{"compound": "PrAsTe(010) slab", "space_group": "No. 62", "system": "4.1 Å slab", "method": "PBEsol", "largest spin moment on one atom [μB]": 1.992}
{"compound": "ilmenite-type CaSnO3", "system": "bismuth incorporated on the tin sublattice, 1/8 substitution", "method": "PBEsol", "calculated widest gap near the Fermi level [eV]": 1.412, "calculated gap between filled and empty levels [eV]": 0.094, "observed": "undoped CaSnO3 (R-3): band gap 4.4 eV (powder, optical absorption)"}
{"compound": "CaAu2GaAl", "space_group": "P4/nmm", "system": "neutral Al vacancy, 30-atom cell, from the pure elements", "method": "r2SCAN+D3(BJ)", "formation energy [eV]": 1.88}
{"compound": "Ta-Re compound Ta2Re5", "space_group": "No. 12", "method": "AM05", "density of states within about 0.4 eV of the Fermi level [states/eV per atom]": 0.723}
{"compound": "Zr3Ti3GaBi2", "space_group": "P-62m", "method": "PBEsol", "volume [Å³/atom]": 20.2}
{"compound": "ScSeS(100) slab", "space_group": "No. 4", "system": "11.0 Å slab", "method": "WC", "remark": "doubtful: the cell's symmetry or starting geometry may have kept it from a lower structure", "work function [eV]": 4.28}
{"compound": "NbOBr2", "space_group": "No. 5", "method": "r2SCAN+D3(BJ)-ATM", "calculated band gap [eV]": 1.10}
{"compound": "Co-Ni-Cu compound Co4Ni2Cu", "space_group": "No. 156", "system": "silver incorporated on the nickel sublattice (site 3 of 4), x_Ag = 25%", "method": "r2SCAN", "density of states within about 0.4 eV of the Fermi level [states/eV per atom]": 0.797, "spin polarisation near the Fermi level [%]": -66.00, "net spin moment of the cell [μB]": 16.05, "largest spin moment on one atom [μB]": 1.944}
{"compound": "Mn-Ni-Sn compound MnNiSn", "space_group": "No. 194", "system": "(11-20) surface plane, 6.5 Å slab", "method": "PET-OMat-S (machine-learned potential)", "surface energy [J/m2]": 1.15}
{"compound": "Co4SnSb12", "space_group": "Im-3", "system": "Fe substituting for Co, 1 in 8", "method": "optB88-vdW", "density of states within about 0.4 eV of the Fermi level [states/eV per atom]": 0.383}
{"compound": "Ca2H3Br(10-10) slab", "space_group": "No. 164", "system": "10.0 Å slab", "method": "r2SCAN", "electron affinity [eV]": 1.04}
{"compound": "LaCo2BP", "space_group": "No. 107", "system": "potassium incorporated on the lanthanum sublattice, 1/5 substitution", "method": "r2SCAN+SOC", "substitution energy [eV]": 2.44}
{"compound": "thortveitite (Sc2Si2O7)", "space_group": "C2/m", "system": "Cr substituting for Si, 1 in 8", "method": "LDA", "calculated gap between filled and empty levels [eV]": 1.056}
{"compound": "bismuth sulfide (Bi2S3)", "space_group": "No. 2", "system": "neutral sulfur vacancy (6-fold site), Bi-rich environment, 30 atoms per supercell", "method": "HSE06", "remark": "doubtful: it includes the strain energy of another functional's geometry", "formation energy [eV]": 1.47}
{"compound": "cesium silver chloride (Cs2AgCl)", "space_group": "No. 63", "system": "(001) surface plane, 14.6 Å slab", "method": "HISS", "electron affinity [eV]": 1.75}
{"compound": "LiLa2FeO6", "space_group": "R-3", "system": "Al substituting for O, 1 in 24", "method": "r2SCAN", "remark": "not the ground state", "net spin moment of the cell [μB]": 17, "largest spin moment on one atom [μB]": 3.926}
{"compound": "Sr-Zn-Rh-Sn compound SrZnRhSn2", "space_group": "No. 129", "system": "(100) surface plane, 6.9 Å slab", "method": "r2SCAN", "work function [eV]": 3.80}
{"compound": "vacancy-ordered double perovskite K2TiCl6", "space_group": "No. 225", "system": "strontium incorporated on the potassium sublattice, 1/8 substitution", "method": "LDA", "net spin moment of the cell [μB]": 1, "largest spin moment on one atom [μB]": 0.231}
{"compound": "W-Ru-Al compound WRu4Al3", "space_group": "No. 139", "system": "gallium incorporated on the aluminum sublattice (site 1 of 2), 1/12 substitution", "method": "r2SCAN", "density of states within about 0.4 eV of the Fermi level [states/eV per atom]": 0.339}
{"compound": "Ga4BNP4", "space_group": "Cm", "system": "(010) surface, 7.2 Å film", "method": "OFR2", "remark": "doubtful: it includes the strain energy of another functional's geometry", "surface energy [J/m2]": 0.74}
{"compound": "ordered Mg0.75Cd0.25Te", "space_group": "No. 115", "system": "iodine incorporated on the tellurium sublattice (next to 2 Cd and 2 Mg), 1/16 substitution", "method": "PBEsol", "substitution energy [eV]": 0.96}
{"compound": "Fe-Co compound Fe4Co5", "space_group": "No. 139", "system": "(110) surface plane, 11.9 Å slab", "method": "r2SCAN", "work function [eV]": 4.86}
{"compound": "sodium palladium nickel oxide (Na2PdNiO4)", "space_group": "No. 10", "method": "TASK", "density of states within about 0.4 eV of the Fermi level [states/eV per atom]": 0.207, "spin polarisation near the Fermi level [%]": -7.05, "largest spin moment on one atom [μB]": 1.665}
{"compound": "Ti-Co-Cu-Al compound Ti2CoCu3Al2", "space_group": "No. 6", "method": "OFR2", "density of states within about 0.4 eV of the Fermi level [states/eV per atom]": 0.683}
{"compound": "C15 TaCo2", "system": "aluminum incorporated on the cobalt sublattice, 1/16 substitution", "method": "r2SCAN", "substitution energy [eV]": -0.68}
{"compound": "Nb-Au-Ag compound NbAu4Ag", "space_group": "No. 123", "system": "(110) surface plane, 6.1 Å slab", "method": "PBEsol", "density of states within about 0.2 eV of the Fermi level [states/eV per atom]": 0.620}
{"compound": "tantalum niobium phosphide (Ta2NbP)", "space_group": "No. 63", "method": "r2SCAN", "formation energy [eV/atom]": -0.67}
{"compound": "GaAl3B2P6", "space_group": "No. 5", "system": "arsenic incorporated on the phosphorus sublattice (next to 2 Al and 2 B), 1/18 substitution", "method": "LDA", "remark": "doubtful: it includes the strain energy of another functional's geometry", "substitution energy [eV]": 0.44}
{"compound": "Sc-Hf-Rh-Co compound ScHfRhCo", "space_group": "No. 216", "system": "iridium incorporated on the rhodium sublattice, 1/8 substitution", "method": "r2SCAN", "lattice constant a [Å]": 6.411, "mean distance from the doped site to its 8 nearest neighbours [Å]": 2.775, "change in volume per atom [%]": 0.086}
{"compound": "Ti-Mn-Ir-Zn compound TiMnIrZn", "space_group": "No. 216", "method": "PBEsol+SOC", "magnetic moment [μB/atom]": 0.58}
{"compound": "Mg2SiO4", "space_group": "No. 164", "system": "boron incorporated on the silicon sublattice, 1/6 substitution", "method": "PBEsol", "substitution energy [eV]": 3.85}
{"compound": "Nb2WSeS5", "space_group": "No. 8", "method": "rVV10", "volume [Å³/atom]": 20.4}